According to r2SCAN meta-GGA, Al2Pd2MgLi [#164] has a volume per atom of 15 Å³/atom.
According to r²SCAN+rVV10, CuZr2Si2 [#12] has a volume per atom of 16 Å³/atom.
According to r2SCAN meta-GGA, ordered TaGa0.5Al0.5 [#194] (nonmagnetic calculation) has a volume per atom of 18 Å³/atom.
According to r²SCAN+rVV10, TiAg3KTe4 [#215] has a volume per atom of 34 Å³/atom.
At the r²SCAN+rVV10 level, MgCu2SiSe4 [#121] shows a volume per atom of 22 Å³/atom. As measured, MgCu2SiSe4 (Pmn21) has a volume of 21.98 Å³/atom (293 K, diffraction).
At the r2SCAN meta-GGA level, Ir2Zn5 [C2/c] shows a volume per atom of 14 Å³/atom.
According to r2SCAN meta-GGA, Hf27Zr26RuN54 [P-1] has a volume per atom of 12 Å³/atom.
According to HSE06 hybrid DFT, Ga8HfC7 [#166] has a volume per atom of 12 Å³/atom.
According to r²SCAN+D4, ZnAs [#61] has a volume per atom of 19 Å³/atom. As measured, it has a volume of 19.49 Å³/atom (300 K, diffraction).
According to r2SCAN meta-GGA, CdCu2GeS4 [#121] has a volume per atom of 20 Å³/atom. As measured, CdCu2GeS4 (Pmn21) has a volume of 19.85 Å³/atom (diffraction).
According to r²SCAN+rVV10, AlY4N3 [#194] has a volume per atom of 17 Å³/atom.
According to r2SCAN meta-GGA, ZnAu2Pd [#139] has a volume per atom of 16 Å³/atom.
According to DFT (PBEsol), La2C2Se [#15] has a volume per atom of 21 Å³/atom.
At the HSE06 hybrid DFT level, Mg4ZnSe5 [R3m] shows a volume per atom of 26 Å³/atom.
According to r²SCANh, Nb2Sn2O7 [#2] (nonmagnetic calculation) has a volume per atom of 15 Å³/atom.
At the r2SCAN meta-GGA level, Ca6RuO7(OH) [I4mm] shows a volume per atom of 13 Å³/atom.
According to r2SCAN meta-GGA, IrLa3O7 [#63] has a volume per atom of 15 Å³/atom.
According to r2SCAN meta-GGA, quaternary Heusler CoFeVSi has a volume per atom of 11 Å³/atom.
According to revTPSS, ordered W0.875Mo0.125 [#166] has a volume per atom of 16 Å³/atom.
According to r²SCAN0, Sc7Y8SbO24 [#1] (nonmagnetic calculation) has a volume per atom of 12 Å³/atom.
At the r2SCAN meta-GGA level, GaZnAsS [#160] shows a volume per atom of 21 Å³/atom.
At the r²SCAN+rVV10 level, Cu2GeSeS2 [Imm2] shows a volume per atom of 19 Å³/atom.
According to r2SCAN meta-GGA, Mn3LiO6 [#8] has a volume per atom of 10 Å³/atom.
According to r2SCAN meta-GGA, RuPt15Si8 [F-43m] has a volume per atom of 15 Å³/atom.
At the r²SCAN+rVV10 level, KLi2PTe4 [I-42m] shows a volume per atom of 31 Å³/atom.
According to r²SCAN+rVV10, MnCaI4 [#12] has a volume per atom of 37 Å³/atom.
At the r2SCAN meta-GGA level, Bi2GeO5 [C2/m] shows a volume per atom of 14 Å³/atom. Measurements on Bi2GeO5 (Cmc21) find a volume of 14.46 Å³/atom (diffraction).
At the r²SCANh level, Mg7ZnGa16Si8As32 [I-42m] shows a volume per atom of 23 Å³/atom.
At the r2SCAN meta-GGA level, RuLa5Te4 [#12] shows a volume per atom of 33 Å³/atom.
According to r²SCAN+rVV10, Nb2CAs MAX phase has a volume per atom of 14 Å³/atom.
According to r²SCAN+rVV10, Sn2Pd5Mn3 [#166] has a volume per atom of 16 Å³/atom.
At the r2SCAN meta-GGA level, RhMoTi3 [#63] shows a volume per atom of 16 Å³/atom.